Ti3Pb3S2O2 (space group C2) / LAK (remark: doubtful: it includes the strain energy of another functional's geometry) / E_f -1.10 eV per atom
ordered Ta0.25Nb0.75O2 (space group C2/m) / revPBE / density of states within about 0.4 eV of the Fermi energy 0.469 states/eV per atom
SrAl2Te4 (strontium aluminum telluride) (space group I422), on the lattice of BaAl2Te4 / DFT-PBEsol / G_Hill 12.83 GPa / polycrystalline Young's modulus (Hill) 31.69 GPa / elastic modulus C11 26.64 GPa / elastic modulus C12 14.51 GPa / elastic modulus C13 10.87 GPa
ordered ZnSe0.5Te0.5 (space group Pm), -2.25% biaxial strain in the (001) plane, other dimensions held / DFT-PBEsol / hole conductivity effective mass (directional harmonic mean) 0.209 mₑ / strain energy 12.64 meV atom⁻¹ / average in-plane normal stress (+ tensile, − compressive) -3.467 GPa
ZnAl2O4 spinel (space group Fd-3m) / DFT-PBEsol / me* 0.35 mₑ
FeCoO2 (iron cobalt oxide) (space group P2/m), -1.5% biaxial strain in the (100) plane / DFT-PBEsol / net magnetization 0.00 Bohr magnetons per atom
Sr2HfTiO6 (strontium hafnium titanium oxide) (space group I4/m), -1.5% biaxial strain in the (001) plane / LAK (remark: doubtful) / me* 0.90 mₑ
MgZnSeTe (space group Pmm2), +0.5% biaxial strain in the (001) plane / PET-OMat-S (machine-learned potential) / mean atomic volume 28.7 Å³ per atom
ordered AlTe0.5Se0.5 (space group P-6m2) / DFT-HSE06 / computed E_gap 1.52 eV
HfSSe, sheet / DFT-PBEsol / cell length a 3.649 Å / nearest-neighbor distance averaged over all atoms 2.568 Å / separation of the outermost nuclei along the surface normal 3.010 Å / shortest Hf–neighbor distance in the first coordination shell 2.523 Å / distance from Hf to its farthest first-shell neighbor 2.658 Å
In2AsP (space group P-4m2), +2.4% biaxial strain in the (001) plane / PET-OMAD-S (machine-learned potential) / mean atomic volume 27.3 Å³ per atom
HfSnO4 (hafnium tin oxide) (space group R-3m), at 15 GPa / DFT-PBEsol / mean atomic volume 10.2 Å³ per atom
Rb (space group Fm-3m) / PBE+D3(BJ) / mean atomic volume 85.7 Å³ per atom [measured: Rb (Im-3m): volume 88.23 Å³/atom (77 K, diffraction)]
intermetallic Th3Tl5 (space group Cmcm), -0.5% biaxial strain in the (001) plane / DFT-PBEsol / density of states within about 0.4 eV of the Fermi energy 0.615 states/eV per atom / strain energy 0.641 meV atom⁻¹ / average in-plane normal stress (+ tensile, − compressive) -0.710 GPa
WMoSe4, sheet, -1.2% biaxial strain in its plane / HSE06@PBE (remark: doubtful: the step to a band edge, which was taken from another method's bands, may not hold here) / computed lowest direct bandgap 2.072 eV
intermetallic V2RuFe (space group P4/mmm), -0.8% biaxial strain in the (100) plane / RPBE / net magnetization 0.32 Bohr magnetons per atom